monazite-type BiPO4, Fe_Bi by r2SCAN with HSE06 band edges => emission FWHM at 300 K for hole capture in charge state -1 0.66 eV
RbAgO [I4/mmm] by DFT-r2SCAN => dimensionless Fröhlich hole–phonon coupling constant 10.1
Cu2ZnGeSe2S2 [Fmm2] by GW (G0W0@r2SCAN) => calculated electronic band gap 1.11 eV [measured: Cu2ZnGeSe2S2 (alloy, I-4): band gap 1.69 eV (film, external quantum efficiency edge)]
SrSnP [P4/nmm], holes by HSE06+SOC => thermopower at 600 K for a doping level of 1e+18 cm⁻³ -4 μV K⁻¹, thermopower at 600 K for a doping level of 1e+19 cm⁻³ -4 μV K⁻¹
Li2MnVF6 [R3] by r2SCAN+SOC => Mn orbital moment for magnetization along the c axis 0.003 Bohr magnetons, manganese orbital moment m_orb for S ∥ a 0.003 Bohr magnetons
PdPt2Ag [R-3m] by DFT-r2SCAN => electric field gradient Vzz at Pd -0.64 ×10²¹ V/m², size of the Pd NMR quadrupolar coupling CQ 10.3 MHz, highest NQR transition frequency for Pd 3.09 MHz, electric field gradient Vzz at Pt -7.79 ×10²¹ V/m², ηQ(Pt) 0.00
B-Nb2O5, Nb_i, in the growth limit that most favours this defect by r2SCAN with HSE06 band edges (remark: further charges may be stable) => ΔHf (EF = E_VBM + Eg/2) -4.83 eV
ZnV1.5Al0.5O4 [I41/a], random alloy by r2SCAN+U => spin magnetisation per atom 0.00 μB/atom, relative volume of mixing ΔV_mix/V_Vegard 0.1 %
Mg2Au2Bi [P4/mbm], Mössbauer hyperfine parameters of 197Au by DFT-r2SCAN => Mössbauer quadrupole splitting of gold -1.39 mm/s, electric field gradient Vzz at Au -12.8 ×10²¹ V/m², ηQ(Au) 0.36
Mg2In8Ga [P4/mmm] by DFT-r2SCAN => energy above hull (E_hull) 48 meV atom⁻¹
YNbN2 [P6_3/mmc], electrons in the conduction band by r2SCAN+SOC (remark: The undoped crystal's own electrons and holes change the coefficient by 10 μV/K or more up to 10¹⁹ per cm³ at 300 K, up to 10¹⁹ at 600 K and up to 10²⁰ at 900 K, and the second set's often at heavier doping and lower temperature too. Those values, of which some even have their sign reversed, hang on the gap, and on giving electrons and holes the same relaxation time. r2SCAN usually makes a gap too narrow. HSE06 gives these bands a gap of 0.35 eV) => thermopower at 900 K for a doping level of 1e+18 cm⁻³ -6 μV K⁻¹
Dy4Te3S4 [C2/m], V_Te, Wyckoff site 4i, x = 0.37, y = 0, z = 0.63 by DD-RSH-CAM (remark: further charges may be stable; 4f levels left out) => charge-state transition level (2+/0) referenced to the VBM 0.37 eV, charge-state transition level (2+/0) under the CBM 1.87 eV